Computed values

BaSrHfSnO6 (P4/nmm); PBEsol; elastic constant C33 327.2 GPa; elastic constant C44 87.91 GPa
MgMnZnN3 (Cc), -2.4% biaxial strain in the (100) plane; PBE; density of states within about 0.4 eV of the Fermi level 0.233 states/eV per atom; spin polarisation near the Fermi level 7.01 %; largest spin moment on one atom 1.467 μB; energy relative to the unstrained cell 10.81 meV/atom; mean in-plane stress, positive in tension -5.667 GPa
GaAl3S6 (Cm); PBEsol (remark: doubtful); hole mass (harmonic mean over directions) 0.729 m_e
BaAlSi (P-6m2), under biaxial strain of -1.5% in the (0001) plane, other dimensions fixed; PBEsol; density of states within about 0.2 eV of the Fermi level 0.583 states/eV per atom; mean Fermi velocity 4.174 10⁵ m/s; energy relative to the unstrained cell 6.431 meV/atom; mean in-plane stress, positive in tension -2.546 GPa
HfSi5C6 (P3m1); r²SCAN; computed band gap 1.15 eV
CaTiO2S (P4/mmm); MS2; mean electron mass 0.48 m_e
InGa3TeSe3 (P3m1); PBE+D3(BJ) (remark: without LO-TO splitting); top optical phonon 296 cm-1
TiO2 (Fd-3m); SevenNet-l3i5 (machine-learned potential); volume 24.8 Å³/atom; vs observed: TiO2 (P42/mnm): volume = 10.41 Å³/atom (diffraction)
NbMoRuCo (Pmmm), under biaxial strain of +1.2% in the (001) plane; LDA; density of states within about 0.2 eV of the Fermi level 1.140 states/eV per atom; mean Fermi velocity 4.233 10⁵ m/s
monoclinic Ga2O3, [010] axis strained uniaxially by +3%; r2SCAN+rVV10; computed band gap 2.44 eV; vs observed: unstrained Ga2O3 (C2/m): band gap = 4.8 eV (approximate)
NaLiNb2O6 (R3); MACE-MPA-0 (machine-learned potential); energy of formation -2.60 eV/atom
Ni2SSe (P-6m2); MACE-MPA-0 (machine-learned potential); bulk modulus 119 GPa
Mn3Ni (Pm-3m); PET-OMat-S (machine-learned potential) (remark: not the ground state); bulk modulus 160 GPa
Ni6MnSe8 (Fm-3m); PBE; energy of formation -0.20 eV/atom
ZrTi2SnTe8 (C2/m); PBE+D3(BJ); lattice constant a 12.59 Å; lattice constant b 7.814 Å; lattice constant c 9.232 Å; density 6.539 g/cm³; mean distance to the nearest neighbour 2.795 Å; β of the conventional cell 132.1 °
Mg6Zn2BN (P4/mmm); MACE-MPA-0 (machine-learned potential) (remark: without LO-TO splitting); top optical phonon 557 cm-1